Calculated properties

[HSE06, with r2SCAN's spin-orbit correction] CdAlSbSe (space group Pca21), light: sun, lifetime: 1, gap: HSE06, bands: semilocal: calculated absorber band gap in the cell = 1.62 eV
[HSE06, with r2SCAN's spin-orbit correction] CuAlTeSe (space group Cc), light: 520, lifetime: 1, gap: HSE06, bands: semilocal: calculated absorber band gap in the cell = 2.11 eV
[HSE06, with r2SCAN's spin-orbit correction] NaBa3Sc2InAs2O5 (space group I-4m2), light: sun, lifetime: 1, gap: HSE06, bands: semilocal: calculated absorber band gap in the cell = 1.60 eV
[HSE06, with r2SCAN's spin-orbit correction] PbSn6GeS8 (space group R3), light: lamp, lifetime: 1, gap: HSE06, bands: semilocal: calculated absorber band gap in the cell = 1.65 eV
[HSE06, with r2SCAN's spin-orbit correction] wurtzite-stannite Cu2CdGeS4 (space group Pmn21), light: lamp, lifetime: 1, gap: HSE06, bands: semilocal: calculated absorber band gap in the cell = 1.67 eV [measured: band gap 2.05 eV (orthorhombic)]
[HSE06, with r2SCAN's spin-orbit correction] In3Te4Br (space group Pna21): calculated absorber band gap in the cell = 1.61 eV
[HSE06, with r2SCAN's spin-orbit correction] Rb5K4Pt2C4I5 (space group C2/m), light: sun, lifetime: 1, gap: HSE06, bands: semilocal: calculated absorber band gap in the cell = 1.46 eV
[HSE06, with r2SCAN's spin-orbit correction] LiCd2GaTe4 (space group I-42m), light: sun, lifetime: 1, gap: HSE06, bands: semilocal: calculated absorber band gap in the cell = 1.90 eV
[HSE06, with r2SCAN's spin-orbit correction] RhPS (space group Pca21), light: 405, lifetime: 1, gap: HSE06, bands: semilocal: calculated absorber band gap in the cell = 2.17 eV
[HSE06, with r2SCAN's spin-orbit correction] Ga5As3P2 (space group Imm2), light: lamp, lifetime: 1, gap: HSE06, bands: semilocal: calculated absorber band gap in the cell = 1.72 eV [measured: GaAs0.6P0.4 (alloy, F-43m): band gap 1.91 eV (300 K)]
[G₀W₀@r2SCAN, with r2SCAN's spin-orbit correction] wurtzite ZnSe (space group P63mc), light: 520, lifetime: 1, gap: G0W0, bands: semilocal: calculated absorber band gap in the cell = 2.57 eV [measured: band gap 2.79 eV (hexagonal)]
[HSE06, with r2SCAN's spin-orbit correction] Pb5SnO8 (space group P21212): calculated absorber band gap in the cell = 2.37 eV
[HSE06, with r2SCAN's spin-orbit correction] MgZn3Se4 (space group I-42m): calculated absorber band gap in the cell = 2.56 eV
[HSE06, with r2SCAN's spin-orbit correction] Ga2AlAs3 (space group Imm2), light: lamp, lifetime: 1, gap: HSE06, bands: semilocal: calculated absorber band gap in the cell = 1.72 eV
[HSE06, with r2SCAN's spin-orbit correction] ThTe2I2 (space group P-1), light: 520, lifetime: 1, gap: HSE06, bands: semilocal: calculated absorber band gap in the cell = 1.92 eV
[HSE06, with r2SCAN's spin-orbit correction] MgZn3Te4 (space group I-42m), light: 520, lifetime: 1, gap: HSE06, bands: semilocal: calculated absorber band gap in the cell = 2.08 eV [measured: MgZn3Te4 (alloy, F-43m): band gap 2.4 eV (UV-vis-NIR transmittance)]